DFT results

crystal & space group & system & method & remark & calculated band gap E_g [eV] & measured \\
\hline
Hf2WPd & P4/mmm, No. 123 & - & LDA+SOC & - & 0.00 & - \\
La2RhCuC & P4/mmm, No. 123 & in the unit cell of La2RhAuC & HSE12+SOC & - & 0.00 & - \\
AlAu3 & Pm-3m, No. 221 & - & GW (G0W0@PBEsol) & - & 0.00 & - \\
Sr2TaNbF14 & Pm & +0.75% biaxial strain in the (001) plane & hybrid DFT (HSE06) & - & 6.94 & - \\
InAl3 & C2/m, No. 12 & - & hybrid DFT (HSE06) & - & 0.00 & - \\
TaAs2 (tantalum diarsenide) & P6422, No. 181 & - & HISS & - & 0.00 & - \\
Sc2InN3 & P-3m1, No. 164 & under 8 GPa pressure & hybrid DFT (HSE06) & - & 2.09 & - \\
Ce2O2Se (cerium oxyselenide) & P-3m1, No. 164 & - & hybrid DFT (HSE06) & doubtful & 2.22 & - \\
TaNi6Sn & P4/mmm, No. 123 & - & LAK & - & 0.00 & - \\
Ba3SrAg4Se6 & Cm, No. 8 & under biaxial strain of -1.5% in the (100) plane & hybrid DFT (HSE06) & - & 1.97 & - \\
TaCu3 & Pm-3m & on the lattice of VCu3 & DFT (r2SCAN) & - & 0.00 & - \\
OsAgO4 & I-4, No. 82 & - & OFR2 & - & 0.00 & - \\
Cs2SeCl4Br2 & I4/mmm, No. 139 & - & DSH & - & 3.91 & - \\
In3Al2As5 & I-4m2, No. 119 & - & B3PW91 & - & 1.40 & - \\
Al5PBi2Sb2 & R3m & - & hybrid DFT (HSE06) & - & 0.42 & - \\
Y2ScInN4 & Cmmm, No. 65 & under 2.5 GPa pressure & DD-RSH-CAM & - & 1.92 & - \\
LiMgTlO3 & Imm2, No. 44 & - & hybrid DFT (HSE06) & - & 2.02 & - \\
CsRbCd2P2 & P4mm & - & DFT (LDA) & - & 0.26 & - \\
CsKS & R-3m, No. 166 & in the unit cell of CsRbS & mBEEF & - & 2.48 & - \\
NaCoF6 & R-3, No. 148 & in the unit cell of NaIrF6 & DFT (PBEsol) & doubtful: it relaxed to a cell whose proportions differ from the given one's by over 8% & 0.00 & - \\
KLiTa2O6 & Fm-3m, No. 225 & - & DD-RSH-CAM & - & 4.59 & - \\
alpha-Bi2SeO5 & Aem2, No. 39 & -0.8% uniaxial deformation along [001] & HSE06+D3(BJ) & - & 4.10 & - \\
K2NiF4-type dicalcium silicate & - & under biaxial strain of -1% in the (100) plane & hybrid DFT (HSE06) & - & 6.17 & - \\
Cd4S3Se & I4/mmm & -1% uniaxial strain along [100] & DFT (PBEsol) & - & 0.00 & - \\
AgAlS2 & R-3m & - & hybrid DFT (HSE06) & - & 2.68 & AgAlS2 (I-42d): band gap = 3.19 eV (the energy of the direct band-edge exciton, at 300 K, by thermoreflectance spectroscopy, on a single crystal) \\
Rh3P3I5Cl & P31m, No. 157 & - & HISS & - & 0.84 & - \\
calcium metagermanate perovskite & Pnma, No. 62 & under biaxial strain of -0.75% in the (100) plane & DFT (r2SCAN) & - & 2.99 & - \\
Mg3IrAu2 & P4/mmm, No. 123 & - & hybrid DFT (HSE06) & - & 0.00 & - \\
CdMg4STe4 & Imm2, No. 44 & - & AM05 & - & 1.65 & - \\
Mg2STe & P3m1 & at 1 GPa & hybrid DFT (HSE06) & - & 2.41 & - \\
Cs3Rb3Au4I2 & C2/m & - & r2SCAN+D3(BJ)-ATM+SOC & - & 2.96 & - \\
Ca2V2O7 (calcium pyrovanadate) & C2/m, No. 12 & - & mBJ & - & 3.94 & Ca2V2O7 (P-1): band gap = 2.67 eV (powder, UV-visible absorption edge) \\